Calculated properties

Calculations on a sheet of HfZrSiGeTe8 (-1% uniaxial strain along a shortest lattice vector) with r²SCAN yield an electron effective mass of 0.41 m_e. With PW91, we obtain for a two-dimensional crystal of SnTiS4 (-2.4% biaxial strain in its plane) a work function of 6.24 eV. Calculations on trigonal NbO2 (niobium dioxide) (space group P-3m1) with rev-vdW-DF2 yield a volume of 12.8 Å³/atom. Measurements on NbO2 (I41/a) find a volume of 11.69 Å³/atom (diffraction). With r²SCAN, we obtain for monoclinic WTa3C4 (space group P2/m) a volume of 11.0 Å³/atom. With PBE, we obtain for D019 trititanium aluminide (-2.25% biaxial strain in the (0001) plane, other dimensions held) an energy relative to the unstrained cell of 17.55 meV/atom and a mean in-plane stress, positive in tension of -6.780 GPa. With Buckingham (force field), we obtain for titania (anatase) (-0.75% uniaxial strain along [001]) a volume of 11.3 Å³/atom. In experiments on unstrained TiO2 (I41/amd), the volume is 11.37 Å³/atom (298 K, diffraction). Calculations on monoclinic ZrGeSiN4 (space group Cm) with PBE0@PBE (remark: doubtful: the step to a band edge, which was taken from another method's bands, may not hold here) yield a calculated band gap of 2.12 eV. Calculations on tetragonal ordered Ge0.25Sn0.75 (space group P-4m2) with PET-MAD-S 1.6 (machine-learned potential) yield a volume of 32.3 Å³/atom. Calculations on CuAu-ordered In0.5Ga0.5P with PBEsol yield a volume of 22.6 Å³/atom. With PBE, we obtain for monoclinic PbZn3SSe2Te (space group Pm) (remark: doubtful) an electron effective mass of 0.18 m_e. Calculations on Ti2VCN2 (space group P-3m1) (+1.6% uniaxial strain along [0001]) with PET-MAD-S 1.6 (machine-learned potential) yield an energy relative to the unstrained cell of 2.558 meV/atom and a uniaxial stress, positive in tension of 5.454 GPa. With LDA, we obtain for a sheet of GeSb2STe3 a calculated smallest direct gap of 0.490 eV. Calculations on orthorhombic Pb4AuPdSb4 (space group C222) (on the lattice of PdAuSn4Sb4) with PBEsol yield a mean distance to the nearest neighbour of 2.809 Å and a mean distance from the Pb site to its 4 nearest neighbours of 2.961 Å. Calculations on cubic HfN (hafnium mononitride) (space group F-43m) with PBE yield a density of states within about 0.2 eV of the Fermi level of 0.314 states/eV per atom and a mean Fermi velocity of 7.512 10⁵ m/s. Calculations on orthorhombic TiGeO4 (space group Pmmm) (+2% uniaxial strain along [100], other dimensions held) with PET-MAD-S 1.6 (machine-learned potential) yield an energy relative to the unstrained cell of 6.014 meV/atom and a uniaxial stress, positive in tension of 9.527 GPa. With vdW-DF-C09, we obtain for orthorhombic ZrCrN2Cl (space group F222) (on the lattice of VZrN2Cl) a largest spin moment on one atom of 2.713 μB. With revPBE, we obtain for monoclinic SnTaSr2O6 (space group C2/m) a density of states within about 0.2 eV of the Fermi level of 0.219 states/eV per atom. Calculations on tetragonal Hf3GeO8 (space group P-4m2) with PBEsol yield an electron effective mass of 0.34 m_e. Calculations on trigonal InSc2N3 (space group P-3m1) with PET-MAD-S 1.6 (machine-learned potential) yield an elastic constant C44 of 106.9 GPa. With r²SCAN, we obtain for fcc Ca (space group Fm-3m) (-3% uniaxial strain along [001]) a volume of 43.0 Å³/atom. When unstrained Ca (Fm-3m) is measured, the volume is 43.93 Å³/atom (298 K, diffraction). Calculations on monoclinic AgH4SbO4 (space group P2/m) with PBE0@PBE yield a calculated band gap of 2.61 eV. Calculations on hexagonal Ti2Zr (space group P6/mmm) with PBE (remark: without LO-TO splitting) yield a highest zone-center phonon of 186 cm-1. Calculations on tetragonal ordered Cs1.5Rb0.5VF6 (space group P-4m2) with PBE+U yield a formation energy of -3.19 eV/atom. Calculations on monoclinic ordered GeS0.5Se0.5 (space group P21/m) (+3.6% biaxial strain in the (001) plane) with GW (G0W0@PBE) yield a calculated smallest direct gap of 1.527 eV. Experimentally, unstrained GeS0.5Se0.5 (alloy, Pnma) has a smallest direct gap of 1.38 eV (polarised absorption and photoreflectance). With r²SCAN, we obtain for orthorhombic NbTi2Zr2N5 (space group Immm) a volume of 10.9 Å³/atom. Calculations on SiWO5 (space group I4mm) with PBEsol (remark: doubtful) yield an electron effective mass of 1.08 m_e. With rSCAN, we obtain for 2H-silver gallium oxide a calculated smallest direct gap of 2.153 eV. Experimentally, AgGaO2 (β, cristobalite structure, Pna21) has a band gap of 2.18 eV. Calculations on hexagonal ordered Mo0.5W0.5S2 (space group P-6m2) with LDA yield a formation energy of -1.06 eV/atom. With SevenNet-0 (machine-learned potential), we obtain for trigonal Hf6C5N (space group P-3m1) a bulk modulus of 253 GPa. Calculations on rhombohedral AlRuBi2O6 (space group R-3) with PBEsol yield a density of 9.293 g/cm³, a mean distance to the nearest neighbour of 2.020 Å, a lattice constant a of 5.590 Å, a lattice constant c of 12.72 Å and a mean distance from the Ru site to its 6 nearest neighbours of 2.050 Å. With PBEsol, we obtain for V6GeGa (space group Pm-3) a density of states within about 0.2 eV of the Fermi level of 1.621 states/eV per atom, a spin polarisation near the Fermi level of -10.06 % and a largest spin moment on one atom of 0.168 μB. With PW91, we obtain for orthorhombic GeMoN2F4 (space group Amm2) (remark: doubtful) an electron effective mass of 3.86 m_e.